CrCaLi₂O₄ (I4̄2m, no. 121) by DFT-r2SCAN -> E_f -2.48 eV/atom
ZnKAs (P6̄m2, no. 187) by HSEsol -> calculated smallest valence-to-conduction band separation at the same k-point 1.14 eV, density 3.82 g/cm³, signed distance to the hull of all other phases (positive above) 9 meV per atom
Cs₂P₄O₁₁ (C2, no. 5) by an optimally tuned hybrid (PBE-based, with a spin-orbit correction) -> calculated energy difference ΔE_g between the smallest direct and fundamental band gaps using the optimally tuned (OT) hybrid 0.00 eV
TlY₂N (P6₃/mmc, no. 194) by DFT-r2SCAN -> cell volume per atom 21.2 Å3/atom
ZrK₂Se₃ (Cmc2₁, no. 36) by DFT-PBE -> density 3.34 g/cm³, atomisation energy per atom 4.00 eV/atom
GaAgTl₂F₆ (C2/m, no. 12) by DFT-r2SCAN -> cell volume per atom 15.9 Å3/atom
LaBiCu2Se4 (P3m1) by DFT-r2SCAN -> K_0 61 GPa
ZnAu₂LaGe (I4mm, no. 107) by DFT-r2SCAN -> cell volume per atom 20.6 Å3/atom
Li3CrI6 (C2/m) by r²SCAN with spin-orbit coupling, self-consistent -> magnetic anisotropy energy density K calculated self-consistently with r²SCAN 0.17 MJ/m³, self-consistent r2SCAN magnetic anisotropy energy per magnetic atom 0.326 meV
Be₄URbP₄ (P4/mmm, no. 123) by DFT-r2SCAN -> net magnetic moment μ 0.00 Bohr magnetons per atom
BiY₂O₄Cl (P4/mmm, no. 123) by HSE06+D3 -> calculated smallest valence-to-conduction band separation at the same k-point 3.48 eV, density 5.95 g/cm³
SrMg2Rh2 (I4/mmm) by DFT-r2SCAN -> E_f -0.31 eV/atom
RbSiF₅ (Pnma, no. 62) by PBE0 -> calculated E_gap 9.95 eV
K2Cd3As4 (Ibam) by r²SCAN+rVV10 (remark: the crystal is unstable) -> energy released on O₂ uptake 6.51 eV per molecule
LiAl(SO4)2 (C2) by DFT-HSE06 -> E_f -1.92 eV/atom
CuNa₂Te₂ (Cmce, no. 64) by r²SCAN+rVV10 -> density 4.85 g/cm³, signed distance to the hull of all other phases (positive above) 53 meV per atom, atomisation energy per atom 2.93 eV/atom
Ti₃FeKO₈ (Cm, no. 8) by r²SCAN+U -> maximum magnetic moment on an individual atom 3.96 Bohr magnetons, volume magnetization μ_0M 0.00 T, ferromagnetic stabilization energy relative to the lowest competing magnetic order -2 meV per magnetic atom
dithallium tritelluride (C2/c, no. 15) by HSE06 with spin-orbit coupling -> HSE06 lowest direct band gap minus fundamental band gap, both including spin–orbit coupling 0.44 eV
NaLuHf2O6 (Pmn21) by DFT-HSE06 -> calculated E_gap 6.53 eV
AgCa₂SrLi (Amm2, no. 38) by DFT-r2SCAN -> cell volume per atom 34.1 Å3/atom
PtBaKF₇ (P1, no. 1) by DFT-HSE06 -> calculated E_gap 4.82 eV
Sn₄OsMg (I4/mcm, no. 140) by DFT-r2SCAN -> calculated E_gap 0.00 eV
ordered W₀.₅Mo₀.₅Cl₃ (P312, no. 149), element: Mo by PBEsol+U+V (U and V by linear response) -> largest atomic magnetic moment from PBEsol+U+V 2.09 Bohr magnetons
Gd₂OSe₂ (Pnma, no. 62) by r²SCAN+rVV10 -> cell volume per atom 22.4 Å3/atom; vs observed: volume = 22.22 Å³/atom (153 K, diffraction)